orthorhombic Ge2SiN4 in #74 was studied in HSE, where its calculated band gap equals 3.68 eV.
Cs2HgGeSe4 in I-42m (-3.6% uniaxial strain along [110]) was studied in r2SCAN50+SOC, where its calculated band gap equals 4.69 eV.
Within SCAN, rhombohedral Al5PBi2Sb2 in #160 (remark: doubtful: the gap is so narrow that the bands may be crossed or inverted) is found to have a calculated band gap of 0.09 eV.
Within HSE, BaTiNb2O8 in P-3m1 (+1.5% uniaxial strain along [11-20]) is found to have a calculated band gap of 4.52 eV.
Within r²SCAN, KTlTeSe4 in Cm is found to have a calculated band gap of 0.91 eV.
Within GGA-PBEsol, cesium silver bismuth chloride double perovskite in #225 (-2.4% biaxial strain in the (001) plane, other dimensions held) is found to have a calculated band gap of 1.44 eV. As measured, unstrained Cs2AgBiCl6 (double perovskite, Fm-3m) has a band gap of 2.77 eV.
3R-molybdenum ditelluride in #160 (+3% biaxial strain in the (0001) plane) was studied in HSE, where its calculated band gap equals 0.76 eV. In experiments on unstrained MoTe2 (phase not stated), the band gap is 1.0 eV (layer-type structure).
Within optB88-vdW, MoN in R3m is found to have a calculated band gap of 0.00 eV. When MoN (phase not stated) is measured, the band gap is 0 eV (a metal, no gap).
monoclinic TaInSe4 in #13 (+2% uniaxial strain along [100]) was studied in GGA-PBEsol, where its calculated band gap equals 0.00 eV.
orthorhombic MgHg2SeTe2 in #44 (at 3 GPa) was studied in r2SCANh+SOC, where its calculated band gap equals 0.75 eV.
Within HISS, tetragonal Mo4TiNb3 in #123 is found to have a calculated band gap of 0.00 eV.
theta-aluminum oxide in #12 (+1% biaxial strain in the (001) plane) was studied in DFT-LDA, where its calculated band gap equals 4.65 eV. In experiments on unstrained Al2O3 (θ, C2/m), the band gap is 7.4 eV.
Sc3CoAl3Ge2 in P-62m (+1% biaxial strain in the (10-10) plane) was studied in PBEsol+DMFT, where its calculated band gap equals 0.00 eV.
AlBiSe in P21/m (-2.4% uniaxial strain along [010]) was studied in HSE06+D3(BJ), where its calculated band gap equals 0.34 eV.
rhombohedral Y2SrP in #166 was studied in HSE, where its calculated band gap equals 0.00 eV.
rhombohedral zinc sulphide in #160 was studied in HSE, where its calculated band gap equals 3.43 eV. When ZnS (sphalerite, F-43m) is measured, the band gap is 3.6 eV.
Within evGW@r2SCAN, orthorhombic CsH2I in #59 is found to have a calculated band gap of 7.92 eV.
Within HSE, tetragonal Pd4Ru2Sc3Zr3 in #139 (+1.6% biaxial strain in the (110) plane, other dimensions held) is found to have a calculated band gap of 0.00 eV.
orthorhombic AlB2As2Sb in #44 was studied in HSE, where its calculated band gap equals 0.00 eV.
orthorhombic Ag2RbKO4 in #38 was studied in r²SCAN, where its calculated band gap equals 1.34 eV.
Within DFT-LDA, tetragonal Al2Fe2YC in #123 is found to have a calculated band gap of 0.00 eV.
HfTaMoRu in P4mm was studied in HSE, where its calculated band gap equals 0.00 eV.
Rh2O3(II)-type gallium(III) oxide (+2% biaxial strain in the (100) plane) was studied in DD-r2SCANH, where its calculated band gap equals 5.10 eV. When unstrained Ga2O3 (beta, monoclinic, C2/m) is measured, the band gap is 4.71 eV (single crystal, optical transmission).
monoclinic HfK2Cl2Br4 in #12 was studied in GGA-PBEsol, where its calculated band gap equals 3.18 eV.